First-principles data

* Ti2CuAl (Pmmm), at 12 GPa: r²SCAN unit-cell parameter a 2.786 Å, length of lattice vector b 3.857 Å, c-axis lattice parameter 10.31 Å, ρ 5.582 g/cc, average nearest-neighbor distance ⟨d$_{NN}$⟩ 2.517 Å, shortest bond length from Ti to its first coordination sphere 2.446 Å
* GeCl$_2$Br$_2$ (C2/c), at p = 1.5 GPa: HSE06+D3 unit-cell parameter a 11.59 Å, length of lattice vector b 5.362 Å, c-axis lattice parameter 10.58 Å, ρ 3.426 g/cc, average nearest-neighbor distance ⟨d$_{NN}$⟩ 2.174 Å, shortest bond length from Cl to its first coordination sphere 2.117 Å
* WY$_6$O$_{12}$ (R-3): r²SCAN unit-cell parameter a 9.769 Å, c-axis lattice parameter 9.328 Å, ρ 5.875 g/cc, average nearest-neighbor distance ⟨d$_{NN}$⟩ 2.096 Å, shortest bond length from W to its first coordination sphere 1.942 Å, longest W bond length in the first coordination shell 1.942 Å [experimental value: a = 9.751, c = 9.309 Å (diffraction); WY6O12 (Fm-3m): density = 6000 kg/m³]
* ordered Zr$_{0.5}$Ti$_{0.5}$Pd (P4/mmm), (001)-plane biaxial strain: -0.5%: r²SCAN unit-cell parameter a 3.086 Å, c-axis lattice parameter 7.116 Å, ρ 8.624 g/cc, average nearest-neighbor distance ⟨d$_{NN}$⟩ 2.739 Å, shortest bond length from Zr to its first coordination sphere 2.991 Å, longest Zr bond length in the first coordination shell 3.086 Å
* Mo2O2ICl7 (P1), -1.5% biaxial strain in the (100) plane: r2SCAN+rVV10 unit-cell parameter a 6.310 Å, length of lattice vector b 6.399 Å, c-axis lattice parameter 7.816 Å, ρ 3.518 g/cc, average nearest-neighbor distance ⟨d$_{NN}$⟩ 2.132 Å, shortest bond length from O to its first coordination sphere 1.706 Å
* NiGe (P2$_1$3), -1% uniaxial deformation along [111]: r²SCAN unit-cell parameter a 4.666 Å, ρ 8.588 g/cc, average nearest-neighbor distance ⟨d$_{NN}$⟩ 2.427 Å, shortest bond length from Ni to its first coordination sphere 2.409 Å, longest Ni bond length in the first coordination shell 2.898 Å, average transverse strain 0.346 %
* Sc5Zn4Al (P4/mmm): r²SCAN unit-cell parameter a 3.333 Å, c-axis lattice parameter 16.77 Å, ρ 4.576 g/cc, average nearest-neighbor distance ⟨d$_{NN}$⟩ 2.884 Å
* C6H12N2O4 (P-1), at 2 GPa: HSE06+D3 unit-cell parameter a 4.864 Å, length of lattice vector b 5.453 Å, c-axis lattice parameter 7.034 Å, ρ 1.627 g/cc, average nearest-neighbor distance ⟨d$_{NN}$⟩ 1.113 Å, shortest bond length from N to its first coordination sphere 1.028 Å [experimental value: C6H12N2O4 (P-1): a = 5.068, b = 5.592, c = 7.247 Å (single crystal, 120 K, single-crystal X-ray diffraction, on the paper's own axes)]
* Y2GaAlN4 (C2/m), -1% uniaxial strain along [010]: HSE06 unit-cell parameter a 10.39 Å, length of lattice vector b 3.204 Å, c-axis lattice parameter 5.634 Å, ρ 5.942 g/cc, average nearest-neighbor distance ⟨d$_{NN}$⟩ 2.209 Å, shortest bond length from N to its first coordination sphere 2.147 Å
* Ag$_2$AuS$_2$ (C2/m): PBEsol unit-cell parameter a 12.50 Å, length of lattice vector b 4.840 Å, c-axis lattice parameter 7.297 Å, ρ 7.694 g/cc, average nearest-neighbor distance ⟨d$_{NN}$⟩ 2.376 Å, conventional unit cell angle β 111.1 degrees
* Mn$_2$MgGeO$_6$ (R3): r²SCAN unit-cell parameter a 4.977 Å, c-axis lattice parameter 13.87 Å, ρ 5.069 g/cc, average nearest-neighbor distance ⟨d$_{NN}$⟩ 1.915 Å
* demicheleite-(Br) (BiSBr): r2SCAN+D3(BJ) unit-cell parameter a 8.235 Å, length of lattice vector b 4.060 Å, c-axis lattice parameter 9.856 Å, ρ 6.469 g/cc, average nearest-neighbor distance ⟨d$_{NN}$⟩ 2.748 Å, shortest bond length from Bi to its first coordination sphere 2.606 Å [experimental value: a = 8.02, b = 4.01, c = 9.7 Å (diffraction, on the paper's own axes), density = 6.83 g/cm³ (298 K, X-ray)]
* PdPtHf$_4$ (P4/mmm), (001)-plane biaxial strain: +0.75%: r²SCAN unit-cell parameter a 3.308 Å, c-axis lattice parameter 10.55 Å, ρ 14.60 g/cc, average nearest-neighbor distance ⟨d$_{NN}$⟩ 2.870 Å, shortest bond length from Hf to its first coordination sphere 2.862 Å, longest Hf bond length in the first coordination shell 3.628 Å
* NbLaPb$_2$O$_6$ (C2/m): r²SCAN unit-cell parameter a 10.05 Å, length of lattice vector b 5.898 Å, c-axis lattice parameter 6.285 Å, ρ 7.917 g/cc, average nearest-neighbor distance ⟨d$_{NN}$⟩ 2.126 Å, conventional unit cell angle β 123.3 degrees
* tetragonal HfSrO$_3$ (I4/mcm): HSE06 unit-cell parameter a 5.731 Å, c-axis lattice parameter 8.254 Å, ρ 7.697 g/cc, average nearest-neighbor distance ⟨d$_{NN}$⟩ 2.176 Å [experimental value: HfSrO3 (perovskite): density = 7.74 g/cm³ (from unit-cell volume)]
* Ge$_2$Sn$_3$ZnO$_6$ (P4mm): r2SCAN+rVV10 unit-cell parameter a 3.738 Å, c-axis lattice parameter 13.45 Å, ρ 5.854 g/cc, average nearest-neighbor distance ⟨d$_{NN}$⟩ 2.090 Å
* Cr$_5$V$_3$ (Cmmm): PBEsol unit-cell parameter a 5.724 Å, length of lattice vector b 8.087 Å, c-axis lattice parameter 4.041 Å, ρ 7.329 g/cc, average nearest-neighbor distance ⟨d$_{NN}$⟩ 2.470 Å
* SbCl5 (P21/c): r2SCAN+D3(BJ) unit-cell parameter a 9.543 Å, length of lattice vector b 11.86 Å, c-axis lattice parameter 12.25 Å, ρ 3.020 g/cc, average nearest-neighbor distance ⟨d$_{NN}$⟩ 2.369 Å, conventional unit cell angle β 108.5 degrees
* GaHf$_4$S$_8$ (F-43m): r²SCAN unit-cell parameter a 10.40 Å, ρ 6.146 g/cc, average nearest-neighbor distance ⟨d$_{NN}$⟩ 2.458 Å
* InAl4As4Sb (R3m), +1% biaxial strain in the (0001) plane: HSE06 unit-cell parameter a 4.183 Å, c-axis lattice parameter 50.58 Å, ρ 4.187 g/cc, average nearest-neighbor distance ⟨d$_{NN}$⟩ 2.501 Å, shortest bond length from As to its first coordination sphere 2.447 Å, longest As bond length in the first coordination shell 2.643 Å
* AlIn3Ge4O14 (R-3m): HSE06 unit-cell parameter a 6.806 Å, c-axis lattice parameter 16.64 Å, ρ 6.611 g/cc, average nearest-neighbor distance ⟨d$_{NN}$⟩ 1.908 Å
* CoMn$_2$Ge (P4/mmm), (001)-plane biaxial strain: +3%: PBEsol unit-cell parameter a 3.683 Å, c-axis lattice parameter 3.506 Å, ρ 8.430 g/cc, average nearest-neighbor distance ⟨d$_{NN}$⟩ 2.542 Å, shortest bond length from Co to its first coordination sphere 2.542 Å, longest Co bond length in the first coordination shell 2.604 Å
* CF$_5$NS$_2$ (P-1), (100)-plane biaxial strain: -1%: HSE06+D3 unit-cell parameter a 4.872 Å, length of lattice vector b 7.252 Å, c-axis lattice parameter 7.864 Å, ρ 2.228 g/cc, average nearest-neighbor distance ⟨d$_{NN}$⟩ 1.492 Å, shortest bond length from C to its first coordination sphere 1.216 Å [experimental value: CF5NS2 (P-1): a = 4.851, b = 7.407, c = 7.946 Å (single crystal, low-temperature single-crystal X-ray diffraction, on the paper's own axes)]
* WMoTe4 (Cmm2): r2SCAN+rVV10 unit-cell parameter a 3.558 Å, length of lattice vector b 14.55 Å, c-axis lattice parameter 6.130 Å, ρ 8.273 g/cc, average nearest-neighbor distance ⟨d$_{NN}$⟩ 2.723 Å
* GaZnAg$_6$ (P-6m2): r²SCAN unit-cell parameter a 5.737 Å, c-axis lattice parameter 4.686 Å, ρ 9.728 g/cc, average nearest-neighbor distance ⟨d$_{NN}$⟩ 2.845 Å, shortest bond length from Zn to its first coordination sphere 2.858 Å, longest Zn bond length in the first coordination shell 2.868 Å
* Ag2HgSiS3Te (Cm): HSE06 unit-cell parameter a 8.250 Å, length of lattice vector b 8.031 Å, c-axis lattice parameter 7.149 Å, ρ 5.638 g/cc, average nearest-neighbor distance ⟨d$_{NN}$⟩ 2.344 Å, conventional unit cell angle β 123.8 degrees
* Hg$_2$GeTe$_4$ (I-42m): HSE06 unit-cell parameter a 6.494 Å, c-axis lattice parameter 11.69 Å, ρ 6.628 g/cc, average nearest-neighbor distance ⟨d$_{NN}$⟩ 2.667 Å
* NbPt4Se10 (C2/m): r2SCAN+rVV10 (remark: doubtful: two programs disagree under rev-vdW-DF2) unit-cell parameter a 13.05 Å
* chalcostibite CuSbS2 (Pnma), at 1.5 GPa: HSE06 unit-cell parameter a 5.998 Å, length of lattice vector b 3.773 Å, c-axis lattice parameter 14.39 Å, ρ 5.086 g/cc, average nearest-neighbor distance ⟨d$_{NN}$⟩ 2.338 Å, shortest bond length from S to its first coordination sphere 2.300 Å [experimental value: CuSbS2 (Pnma): a = 6.018, b = 3.796, c = 14.495 Å (diffraction, on the paper's own axes); CuSbS2 (chalcostibite, Pnma) at ambient pressure: density = 5.011 g/cm³ (calculated from X-ray cell)]
* RhPtCa$_2$Si$_2$ (P2$_1$/m), (001)-plane biaxial strain: +0.75%: r²SCAN unit-cell parameter a 7.305 Å, length of lattice vector b 4.078 Å, c-axis lattice parameter 8.062 Å, ρ 6.007 g/cc, average nearest-neighbor distance ⟨d$_{NN}$⟩ 2.632 Å, shortest bond length from Pt to its first coordination sphere 2.466 Å
* tetrataenite (FeNi): PBEsol unit-cell parameter a 2.468 Å, c-axis lattice parameter 3.533 Å, ρ 8.839 g/cc, average nearest-neighbor distance ⟨d$_{NN}$⟩ 2.468 Å, shortest bond length from Fe to its first coordination sphere 2.468 Å, longest Fe bond length in the first coordination shell 2.483 Å [experimental value: a = 2.533, c = 3.582 Å (tetrataenite, X-ray diffraction); FeNi (tetrataenite, P4/mmm): density = 8.275 g/cm³ (calculated from cell)]
* monoclinic Y2O3 (C2/m), +3% biaxial strain in the (010) plane: r²SCAN unit-cell parameter a 14.37 Å, length of lattice vector b 3.416 Å, c-axis lattice parameter 8.873 Å, ρ 5.248 g/cc, average nearest-neighbor distance ⟨d$_{NN}$⟩ 2.256 Å, shortest bond length from Y to its first coordination sphere 2.220 Å [experimental value: Y2O3 (C2/m): a = 13.892, b = 3.494, c = 8.614 Å (synchrotron powder XRD, on the paper's own axes); unstrained Y2O3 (monoclinic, C2/m): density = 5.43 g/cm³]